DFT results

PET-OMat-S+D3(BJ) (machine-learned potential) gives Hg4SSeTe2 (I-42m) (under uniaxial strain of -1.2% in the [110] direction) a cell volume per atom of 31.2 Å3/atom.
Experimentally, BNi (Cmcm) has a = 2.925, b = 7.396, c = 2.966 Å (diffraction, on the paper's own axes) and a density of 7.13 g/cm³ (CrB type). DFT (r2SCAN) predicts that BNi (Cmcm) has an a of 2.920 Å, a unit cell dimension b of 7.307 Å, a c-axis lattice parameter of 2.962 Å, a density of 7.306 g/cm3, an average distance from each atom to its closest neighbor of 1.934 Å and a minimum distance from Ni to its nearest neighbors of 2.085 Å.